Computed values

When InScAl₂O₆ (space group R3) is calculated with DFT-PBEsol, the calculated bandgap energy is 3.4 eV.

We ran BLYP on SnGeO4 (space group Pmmm) (remark: doubtful: the gap is so narrow that the bands may be crossed or inverted) and found that its calculated bandgap energy is 0.1 eV.

We ran DFT-r2SCAN on SrPd₂BiP(110) (space group I4mm) (d_slab = 4.4 Å) and found that its calculated bandgap energy is 0.0 eV.

When a 2D sheet of 3R-tungsten disulphide (5 ML) is calculated with PBE+D3(BJ), the calculated bandgap energy is 0.9 eV. Measurements on WS2 (R3m) find an optical gap of 2.0 eV (nanostructure, 1 layer, 295 K, photoluminescence).

When mercuric sulfate(100) (space group Pmn2₁) (d_slab = 16.4 Å) is calculated with HSEsol, the calculated bandgap energy is 3.1 eV. Measurements on bulk HgSO4 (Pmn21) find a band gap of 4.13 eV (298 K, UV-Vis-NIR transmittance).

When molybdenum tetraboride(110) (space group Immm) (d_slab = 15.2 Å) is calculated with DFT-PBE, the calculated bandgap energy is 0.0 eV.

We ran HSE06@PBE on Mg₅ZnO₆ (space group P31m) and found that its calculated bandgap energy is 4.6 eV.

We ran HSE06@PBE on GeSiS4 (space group I-4) and found that its calculated bandgap energy is 3.5 eV.

When Ge₃Si₅ (space group Amm2) is calculated with DFT-HSE06, the calculated bandgap energy is 1.0 eV.

We ran revPBE on TiCo₂Al₂(110) (space group I4mm) (d_slab = 6.0 Å) and found that its calculated bandgap energy is 0.0 eV.

We ran DFT-PBE on the (11-20) surface of Pb4GeSeTe4 (space group R3m) (8.8 Å film) and found that its calculated bandgap energy is 0.8 eV.

When zinc-blende indium(III) antimonide(110) (d_slab = 4.7 Å) is calculated with PBE+D3, the calculated bandgap energy is 1.1 eV. In experiments on bulk InSb (sphalerite, F-43m), the band gap is 0.18 eV (at Γ).